First-principles data

Be<sub>2</sub>Si<sub>9</sub>S<sub>20</sub> [#121] by HSE06 → calculated band gap 3.23 eV
hafnium(IV) nitride (001) [#63] by r2SCAN → ionization potential 5.57 eV
CdZn7Se8 [F-43m] by r2SCAN → volume 23.5 Å³/atom
RbPrZnS<sub>3</sub> (100) [#62] by r2SCAN+rVV10 → surface energy 0.58 J/m2
indium zinc sulfide [#10] by HSE06, with r2SCAN's spin-orbit correction → calculated band gap in the photodiode 2.77 eV
cubic perovskite strontium ferrate(IV) [#221] by r2SCAN → largest atomic moment 3.21 μB, magnetisation 0.82 T, size of the spin polarisation at Fermi level 13 %, lead of parallel spins over the best other order 7 meV per magnetic atom [expt.: ordered moment 2.7 μB (cubic perovskite, for Fe, 77 K, stoichiometric, helical order), saturation moment per atom 0.7 μB (in a saturating field, 4 K, pulsed-field magnetization along [111])]
NiAu<sub>3</sub>O<sub>6</sub> [#15] by r2SCAN+U → bulk modulus 55 GPa
RbAu<sub>2</sub>In<sub>3</sub> [#164] by r2SCAN → density 7.58 g/cm³, cohesive energy 2.75 eV/atom, states at Fermi level 0.27 per eV per atom
Mo2O3 [R-3c] by r2SCAN+U → density 6.62 g/cm³, energy above competing phases -79 meV/atom
anatase titania [#141] by TASK → calculated excess of the least direct gap over the band gap in TASK 0.32 eV
FeTi<sub>6</sub>SbO<sub>16</sub> [#47] by r2SCAN+U → shear modulus 116 GPa, Young's modulus 298 GPa
Mg<sub>5</sub>Re<sub>2</sub>H<sub>12</sub> [#166] by r2SCAN → magnetic moment 0.00 μB/atom
LiGaAl<sub>3</sub>P<sub>3</sub>S<sub>2</sub> [#36] by r2SCANh → magnetic moment 0.00 μB/atom
PaGe [#12], spin polarization neglected by r2SCAN → density 11.03 g/cm³, cohesive energy 5.58 eV/atom, states at Fermi level 1.776 per eV per atom
AgCuF<sub>4</sub> [#2] by r2SCAN+U → formation energy -1.59 eV/atom
Tl<sub>2</sub>V<sub>3</sub>O<sub>7</sub> [#159] by r2SCAN+U → calculated least direct gap 1.84 eV
Sc<sub>8</sub>C<sub>3</sub>P<sub>4</sub> [#166] by r2SCAN → density 3.41 g/cm³, energy above competing phases 184 meV/atom, cohesive energy 5.60 eV/atom, states at Fermi level 0.26 per eV per atom
SrNd2B15H2 [I4/mmm] by r2SCAN → shear modulus 84 GPa, Young's modulus 211 GPa
cobalt ditelluride [#164] by Eliashberg theory (on r2SCAN's linear response, with PBEsol's spin-orbit correction) → product of λ and the phonons' mean square energy in r2SCAN, with any correction for spin-orbit coupling 120 meV², logarithmic mean energy of the phonons that couple in r2SCAN, with any correction for spin-orbit coupling 11.1 meV
ScCuSi<sub>2</sub>As<sub>4</sub> (211) [#82] by r2SCAN (remark: perhaps lowered by a distortion) → surface energy 0.74 J/m2
Cs<sub>2</sub>AgVSe<sub>4</sub> [#70] by r2SCAN+rVV10 → bulk modulus 18 GPa
Al<sub>5</sub>Se<sub>8</sub> [#216] by r2SCAN+rVV10 → magnetic moment 0.00 μB/atom
Zr<sub>3</sub>W<sub>4</sub>N<sub>12</sub> (110) [#125] by r2SCAN (remark: may be polar) → surface energy 1.42 J/m2
Mg<sub>4</sub>MnTe<sub>4</sub>S [#82] by derived from displacements and Berry phases for the dielectric response (r2SCAN+rVV10) → mean frequency of the polar vibrations 243 cm⁻¹